ReO3 (P6322): theory against experiment

### Lattice constant a
| source | value | notes |
|---|---|---|
| DFT-PBEsol | 4.844 Å | calculated |
| DFT (r2SCAN) | 4.842 Å | calculated |
| lab | 4.848 Å | - |
| lab | 4.85 Å | powder X-ray diffraction |

### Lattice constant c
| source | value | notes |
|---|---|---|
| DFT-PBEsol | 4.441 Å | calculated |
| DFT (r2SCAN) | 4.451 Å | calculated |
| lab | 4.48 Å | - |